When Cu6ZnAl6 (Immm) is calculated with DFT-r2SCAN, the magnetization M is 0.0 μB per atom.

We ran DFT-HSE06 on Cd3BeSe4 (P-43m) and found that its computed minimum direct band gap is 2.12 eV.

We ran DFT-r2SCAN on Hf₄BN₂ (Cmcm, no. 63) and found that its ρ is 13.14 g/cm³, its energy relative to competing phases is 57 meV per atom, its energy of cohesion is 7.22 eV atom⁻¹ and its density of states at the Fermi energy is 0.28 per eV per atom.

When SrZr(BO₃)₂ (R3̄, no. 148) is calculated with r2SCAN+rVV10, the magnetization M is 0.0 μB per atom.

Experiment gives Nd2S3 (phase not stated) a band gap of 2.7 eV. Experiment gives Nd2S3 (γ, Th3P4-defect structure, I-43d) a band gap of 2.5 eV. When orthorhombic neodymium(III) sulfide is calculated with DFT-HSE06 (remark: 4f levels left out), the computed minimum direct band gap is 1.53 eV and the computed fundamental gap including spin–orbit effects is 1.47 eV.

When LuMn6Sn6 (P6/mmm) is calculated with DFT-r2SCAN, the formation energy per atom is -0.2 eV atom⁻¹.

When CrSi₂₈C₃ (I4̄3m, no. 217) is calculated with B3LYP, the magnetization M is 0.0 μB per atom.

We ran DFT-r2SCAN on interstitial F in Pt3Ge2 (Pnma) and found that its Eb of one added F atom is 0.97 eV, its relaxation volume of one F interstitial is 15.8 Å3 and its F-induced change in net cell magnetic moment (one atom added) is 0.00 μ_B.

As measured, LiLa2IrO6 (P21/c) has a volume of 12.29 Å³/atom (diffraction). We ran DFT-r2SCAN on double perovskite LiLa₂IrO₆ and found that its volume per atom is 12 A^3/atom.

We ran DFT-r2SCAN on AgMg₂GaTe₄ (I4̄2m, no. 121) and found that its bulk modulus is 41 GPa.

We ran r2SCAN+D4 on HfSeS (P3m1, no. 156) and found that its volume per atom is 24 A^3/atom.

We ran r2SCAN+rVV10 on La₅InTe₄ (I4/m, no. 87) and found that its elongation of the Wulff shape is 1.02, its Wulff shape flatness is 1, its ⟨γ⟩_Wulff is 0.66 J/m^2, its formation energy of a 5 nm nanoparticle is -1.410 eV atom⁻¹ and its degree of sphericity of the equilibrium crystal habit is 0.83.

When Nb₂VC₂ (R3̄m, no. 166) is calculated with DFT-r2SCAN, the computed band-gap energy is 0.0 eV.

Experimentally, PuI3 (Cmcm) has a formation enthalpy of -133 kcal/mol (298 K). When plutonium triiodide (PuI₃) (Cmcm, no. 63) is calculated with r2SCAN+rVV10, the formation energy per atom is -1.4 eV atom⁻¹.

When CoNi3Ge4 (P21/m) is calculated with DFT-r2SCAN, the formation energy per atom is -0.2 eV atom⁻¹.

We ran r2SCAN+rVV10 on a (0001) slab of Ba₂Mg₇ (R3̄m, no. 166) and found that its surface energy σ is 0.7 J/m^2.

We ran the study of doping limits (r2SCAN, against HSE06's band edges) on ScP₅ (P2₁/m, no. 11) and found that its n-type Fermi-level pinning position below the conduction band edge is -1.03 eV.

We ran DFT-r2SCAN on a (110) slab of Mn₉Ga₇ (P4mm, no. 99) and found that its surface energy σ is 1.3 J/m^2.

We ran r2SCAN+rVV10 on Y₄As₃ (R3̄m, no. 166) and found that its sliding energy barrier is 10.98 meV/Å^2 and its interlayer slip barrier (harder-to-shear interface if there are two) is 10.98 meV/Å^2.

We ran DFT-HSE06 on RbBa₂Bi₅ (Cmc2₁, no. 36) and found that its computed minimum direct band gap is 0.64 eV and its computed fundamental gap including spin–orbit effects is 0.11 eV.

We ran r2SCAN+rVV10 on Pt₂SnSe₃ (P3̄m1, no. 164) and found that its formation energy per atom is -0.4 eV atom⁻¹.

When TaWMo (Fmm2, no. 42) is calculated with DFT-r2SCAN, the bulk modulus is 265 GPa.

When Sc₃RhO₆ (R3̄, no. 148) is calculated with DFT-HSE06, the computed band-gap energy is 3.9 eV.

When Ba₃HfTa₄O₁₅ (Pc, no. 7) is calculated with r2SCAN+rVV10, averaged at 300 K, the direction-averaged hole mass is 3.64 m0.